- monoclinic LiSrBO$_{3}$ (P2$_{1}$/c, No. 14): DFT-r2SCAN formation energy -2.8 eV per atom
- BaV6O11 (P63/mmc): r2SCAN+U (remark: in the listed cell's axes, as a mean over any domains of the calculated Cmcm structure) elastic stiffness constant C$_{11}$ 313 GPa, elastic stiffness constant C$_{12}$ 178 GPa, elastic stiffness constant C$_{13}$ 111 GPa, elastic stiffness constant C$_{33}$ 285 GPa, elastic stiffness constant C$_{44}$ 92.2 GPa, elastic stiffness constant C$_{66}$ 67.5 GPa
- sphalerite (ZnS): revTPSS polycrystalline shear modulus G 31.4 GPa, E$_{iso}$ 82.3 GPa, ν$_{iso}$ 0.311, elastic stiffness constant C$_{11}$ 97.5 GPa, elastic stiffness constant C$_{12}$ 60.0 GPa, elastic stiffness constant C$_{13}$ 60.0 GPa [measured: shear modulus = 31.5 GPa (295 K, Voigt-Reuss-Hill average of measured elastic constants), Young's modulus = 74.5 GPa (Cleartran), Poisson's ratio = 0.31 (sphalerite), C11 = 104.6 GPa (cubic, 293 K), C12 = 65.3 GPa (zincblende, 300 K)]
- rhombohedral GdFe$_{3}$(BO$_{3}$)$_{4}$ (R32, No. 155): RPBE mean atomic volume 11 Å^3/atom [measured: volume = 9.87 Å³/atom (297 K, diffraction)]
- half-Heusler TiPtSn (F-43m): DFT-PBE formation energy -0.8 eV per atom
- cubic double perovskite Ba$_{2}$MgWO$_{6}$: RPBE mean atomic volume 14 Å^3/atom [measured: volume = 13.35 Å³/atom (diffraction)]
- monoclinic LiYbW$_{2}$O$_{8}$ (P2/c, No. 13): r2SCAN+D3 formation energy -2.7 eV per atom
- LuFe2O4 (R-3m): revPBE+D3 (remark: D3 may have made this false) mean atomic volume 12 Å^3/atom [measured: volume = 12.34 Å³/atom (diffraction)]
- corundum-type V2O3 (R-3c): SCAN (remark: in its own antiferromagnetic order) net spin moment 0.0 μB per atom
- CsCl-type HfRh: r2SCAN+D3 spin magnetic moment of Rh 0.00 μ_B
- cubic Y$_{2}$O$_{3}$ (Ia-3, No. 206): DFT (LDA) B$_{0}$ 160 GPa [measured: bulk modulus = 150 GPa (cubic)]
- FeAl (Pm-3m): revPBE+D3 polycrystalline shear modulus G 115 GPa, E$_{iso}$ 288 GPa, ν$_{iso}$ 0.254, elastic stiffness constant C$_{11}$ 285 GPa, elastic stiffness constant C$_{12}$ 150 GPa, elastic stiffness constant C$_{13}$ 150 GPa [measured: Young's modulus = 260 GPa]